DFT results

rev-vdW-DF2 gives SbAlI6 [C2/m] a computed energy gap of 1.84 eV.

Experiment gives unstrained PtCoO2 (delafossite 3R, R-3m) a band gap of 0 eV (metallic, no gap). HSE06 gives PtCoO2 [R-3m] (+3.38% shear strain between [1-100] and [0001]) a computed energy gap of 0.00 eV.

HSE06+D3(BJ) gives HfPt2Se4Te2 [Cm] (-1% biaxial strain in the (001) plane) a computed energy gap of 0.40 eV.

M06-SX predicts that ordered CdBe₂Se₁.₅S₁.₅ [P1, triclinic] has a computed energy gap of 3.69 eV.

rMS-RPBEl gives YCoGe₂ [Cmcm, orthorhombic] a computed energy gap of 0.00 eV.

evGW@r²SCAN gives Cs₂WO₃ [P-62c, hexagonal] a computed energy gap of 5.45 eV.

HSE06 gives Li₂SrGeS₃Se [Cm, monoclinic] a computed energy gap of 2.97 eV.

PBEsol gives Ir₃B₂ [Imma, orthorhombic] a computed energy gap of 0.00 eV.

PBEsol predicts that CdFeC₂O₆ [R-3, rhombohedral] (spins ferromagnetic) has a computed energy gap of 0.00 eV.

r2SCAN predicts that ordered W₁.₅Mo₀.₅Si [Fmm2, orthorhombic] (+2% uniaxial strain along [100]) has a computed energy gap of 0.00 eV.

LDA+SOC gives Ni₃Au₂Zn₃ [P-4m2, tetragonal] (+1.5% uniaxial strain along [001], other dimensions held) a computed energy gap of 0.00 eV.

GW (G0W0@PBEsol) gives GaAl₄BP₆ [Cm, monoclinic] (+3% uniaxial strain along [010], other dimensions held) a computed energy gap of 1.76 eV.